Simulation summary

Formula & Space group & Method & Result & experimental value \\
\hline
MnSnO4 & P21212 & r2SCAN+U & calculated minimum direct band gap 1.58 eV & - \\
tetragonal double perovskite Cs$_2$AgAuCl$_6$ & - & HSE06 hybrid DFT & atomic volume 31.8 Å³/atom & volume = 29.98 Å³/atom (diffraction) \\